DFT results

When Sr2MnO4 (I4/mmm) (-1.2% biaxial strain in the (100) plane) is calculated with DFT (PBEsol) (remark: not the ground state), the D(E) averaged from about 0.2 eV below to about 0.2 eV above E<sub>F</sub> is 0.161 states/eV per atom, the spin polarization near the Fermi level is 99.49 %, the maximum local spin moment is 2.411 Bohr magnetons, the strain energy per atom is 3.390 meV/atom and the average of the two in-plane principal stresses (tension taken as positive) is -3.724 GPa. Measurements on unstrained Sr2MnO4 (K2NiF4 type, I4/mmm) find an ordered moment of 2.42 μB (for Mn, along c, neutron diffraction). When BeHg3TeS3 (R3m) (-1.6% uniaxial strain along [1-100]) is calculated with HSE06 hybrid DFT (remark: without LO-TO splitting), the highest phonon wavenumber at q = 0 (without LO–TO splitting) is 508 1/cm. When Ag<sub>2</sub>AsS<sub>3</sub> (No. 44) is calculated with HSE06 hybrid DFT (remark: doubtful: it relaxed to a cell whose proportions differ from the given one's by over 8%), the formation enthalpy is -0.13 eV per atom. When LuZr3Al8 (P3m1) is calculated with DFT (PBEsol), the elastic constant C<sub>33</sub> is 208.7 GPa, the elastic constant C<sub>44</sub> is 84.03 GPa, the Voigt-Reuss-Hill Poisson ratio ν<sub>VRH</sub> is 0.188, the aggregate compressional wave velocity V<sub>P</sub> is 6.619 km/s, the isotropic aggregate V<sub>S</sub> is 4.105 km/s and the Debye characteristic temperature from elastic data is 517.4 K. We ran HSEsol on CaReF6 (R-3) (+1% biaxial strain in the (11-20) plane) and found that its lowest zone-center optical phonon frequency (negative if imaginary) is 22.33 1/cm. When HfO2 (Pmn21) is calculated with DD-RSH-CAM+SOC, the calculated lowest direct bandgap is 6.880 eV. Experimentally, HfO2 (phase not stated) has a smallest direct gap of 5.9 eV. We ran DFT (PBEsol) on orthorhombic PbO (remark: doubtful: it includes the strain energy of another functional's geometry) and found that its formation enthalpy is -1.08 eV per atom. Measurements on it find a formation enthalpy of -217.3 kJ/mol, or -1.126 eV/atom (massicot, 298 K). When LaRuC<sub>2</sub> (No. 38) is calculated with r2SCAN meta-GGA, the resistivity ρ at 300 K is 68.1 uOhm cm. When Zr<sub>2</sub>RuIn (No. 123) is calculated with PET-OMat-S (machine-learned potential), the elastic constant C<sub>44</sub> is 19.93 GPa, the Voigt-Reuss-Hill Poisson ratio ν<sub>VRH</sub> is 0.374, the aggregate compressional wave velocity V<sub>P</sub> is 4.223 km/s, the isotropic aggregate V<sub>S</sub> is 1.896 km/s and the Debye characteristic temperature from elastic data is 233.9 K. We ran HSE06 hybrid DFT on corundum-type V2O3 (R-3c) (+2.4% uniaxial strain along [0001]) and found that its mean atomic volume is 10.2 A^3/atom. In experiments on unstrained V2O3 (R-3c), the volume is 9.88 Å³/atom (diffraction). When ordered Sc<sub>0.5</sub>In<sub>0.25</sub>Al<sub>0.25</sub>N (No. 65) is calculated with DFT (PBEsol), the harmonic mean of the directional hole effective masses is 0.299 m₀, the shear modulus (VRH average) is 144.6 GPa, the Hill-averaged Young's modulus is 352.6 GPa, the Voigt-Reuss-Hill Poisson ratio ν<sub>VRH</sub> is 0.219 and the aggregate compressional wave velocity V<sub>P</sub> is 8.535 km/s. We ran r2SCAN meta-GGA on Na<sub>2</sub>HgBr<sub>2</sub>Cl<sub>2</sub> (No. 65) and found that its average high-frequency dielectric constant is 3.222 and its directionally averaged long-wavelength refractive index is 1.795.